Simulation summary

SCAN predicts that GeSn7 in P-43m has a computed band-gap energy of 0.00 eV.
DFT (LDA) gives ScInSe3 in I-4m2 a computed band-gap energy of 0.00 eV.
LDA+U predicts that sarcopside-type Ni₃P₂O₈ has a computed band-gap energy of 3.20 eV. Measurements on it find a band gap of 4.74 eV (powder, diffuse reflectance).
DFT-r2SCAN gives monoclinic Ta₂WCN₂ in Pm (+3.6% uniaxial strain along [001]) a computed band-gap energy of 0.00 eV.